DFT results

MgSr<sub>5</sub>O<sub>6</sub> (C2/m), +3% biaxial (100) strain at constant perpendicular cell length | DFT (r2SCAN) | average nearest-neighbour interatomic distance: 2.472 angstrom | minimum distance from Sr to its nearest neighbors: 2.535 angstrom | largest Sr–ligand distance in the first coordination shell: 2.747 angstrom
LaCu2Zn2 (I4/mmm), +1% biaxial strain in the (110) plane | DFT (r2SCAN) | lattice parameter along the a axis: 4.104 angstrom | cell parameter along the c axis: 10.78 angstrom | calculated density: 7.260 g/cm3 | average nearest-neighbour interatomic distance: 2.626 angstrom | minimum distance from Zn to its nearest neighbors: 2.512 angstrom | largest Zn–ligand distance in the first coordination shell: 2.512 angstrom
Ga<sub>2</sub>HfLa (Cmmm) | DFT (r2SCAN) | average volume per atom: 22 Å^3/atom
PbZrCaSrO6 (R3, No. 146), +1.6% [1-100] uniaxial strain | DFT (r2SCAN) | static relative permittivity: 23
TiRhCu2 (P4/nmm) | DFT (r2SCAN) | average volume per atom: 13 Å^3/atom
SnPd<sub>2</sub>Ca (P4/mmm) | DFT (r2SCAN) | average volume per atom: 19 Å^3/atom
FeCr2S4 (C2/m) | HSE03 | average volume per atom: 13 Å^3/atom; vs expt.: FeCr2S4 (Fd-3m): volume = 17.85 Å³/atom (diffraction)
Cu<sub>2</sub>MgBaP<sub>2</sub> (P-3m1) | PET-MAD-S 1.6 (machine-learned potential) | G<sub>Hill</sub>: 37.44 GPa | VRH-averaged elastic modulus E: 96.34 GPa | stiffness matrix element C11: 152.9 GPa | stiffness matrix element C12: 38.56 GPa | stiffness matrix element C13: 53.32 GPa | stiffness matrix element C33: 93.31 GPa
IrNa<sub>4</sub>O<sub>4</sub> (C2/m) | DFT (r2SCAN) | calculated density: 4.559 g/cm3 | average nearest-neighbour interatomic distance: 2.106 angstrom | lattice parameter along the a axis: 8.039 angstrom | unit-cell parameter b: 5.828 angstrom | cell parameter along the c axis: 5.569 angstrom | conventional unit cell angle β: 103.6 degrees
YMnRuGe2 (F222) | hybrid DFT (HSE06) | magnetic moment: 0.6 Bohr magnetons per atom
AgLi<sub>2</sub>Cl<sub>3</sub> (Immm) | hybrid DFT (HSE06) | calculated density: 3.236 g/cm3 | average nearest-neighbour interatomic distance: 2.460 angstrom | lattice parameter along the a axis: 3.682 angstrom | unit-cell parameter b: 5.145 angstrom | average nearest-neighbor distance at the 8-coordinate Ag site: 3.050 angstrom
beta-Co2As2O7 (C2/m), at 15 GPa | DFT-PBEsol (remark: without LO-TO splitting) | highest Γ-point phonon frequency: 1013 cm⁻¹